First-principles data

According to PET-MAD-S 1.6 (machine-learned potential), rhombohedral PtFrF6 (space group R-3m) (biaxially strained by +1% in the (0001) plane) (remark: doubtful: it relaxed to a cell whose proportions differ from the given one's by over 8%; without LO-TO splitting) has an ω_max(Γ) of 627 1/cm. According to GGA-PBEsol, CsRbHOBr (space group P1) (on the lattice of CsRbHOCl) (remark: without LO-TO splitting) has an ω_max(Γ) of 3628 1/cm. At the r²SCAN+rVV10 level, trigonal ordered Hf0.5Zr0.5Se1.5Te0.5 (space group P3m1) (remark: without LO-TO splitting) shows an ω_max(Γ) of 255 1/cm. At the r²SCAN level, cubic NiF3 (space group Pm-3m) (cell parameters taken from TiF3) (remark: without LO-TO splitting) shows an ω_max(Γ) of 334 1/cm. According to PET-OMAD-S (machine-learned potential), trigonal ordered InP0.5As0.25Sb0.25 (space group P3m1) (biaxially strained by -3% in the (0001) plane) (remark: without LO-TO splitting) has an ω_max(Γ) of 320 1/cm. According to r²SCAN, InGaN2 (space group P3m1) (-3% uniaxial strain along [0001]) (remark: without LO-TO splitting) has an ω_max(Γ) of 676 1/cm. At the rVV10 level, monoclinic SrO4 (space group P2/m) (remark: without LO-TO splitting) shows an ω_max(Γ) of 1286 1/cm. According to GGA-PBEsol, 4H-ZnS (space group P6_3mc) (-2.4% strain applied along the [11-20] axis) (remark: without LO-TO splitting) has an ω_max(Γ) of 341 1/cm. In experiments on unstrained ZnS (F-43m), the highest zone-centre phonon is 277.5 cm⁻¹ (16 K, Raman scattering). At the r²SCAN level, tetragonal ordered Mg0.5Cd0.5GeAs2 (space group I-4) (+1% strain applied along the [100] axis) (remark: without LO-TO splitting) shows an ω_max(Γ) of 293 1/cm. According to HSE, c-Zr3N4 (space group I-43d) (biaxially strained by +1% in the (001) plane) (remark: without LO-TO splitting) has an ω_max(Γ) of 684 1/cm. According to GGA-PBEsol, CoPt3 (space group Pm-3m) (+1.2% shear strain between [110] and [001]) (remark: without LO-TO splitting) has an ω_max(Γ) of 206 1/cm. At the GGA-PBEsol level, hexagonal InLaO3 (space group P6_3/mmc) (at a pressure of 8 GPa) (remark: without LO-TO splitting) shows an ω_max(Γ) of 664 1/cm. At the r²SCAN level, AcZn2VN4 (space group I-42m) (+2% uniaxial strain along [001]) (remark: without LO-TO splitting) shows an ω_max(Γ) of 792 1/cm. At the optPBE-vdW level, cubic GaCuPdIr (space group F-43m) (at a pressure of 2.5 GPa) (remark: without LO-TO splitting) shows an ω_max(Γ) of 205 1/cm. At the HSE12 level, cubic MnFe (space group Pm-3m) (remark: doubtful; without LO-TO splitting) shows an ω_max(Γ) of 238 1/cm. At the r²SCAN level, tetragonal Li2BeBr4 (space group I-42m) (remark: without LO-TO splitting) shows an ω_max(Γ) of 479 1/cm.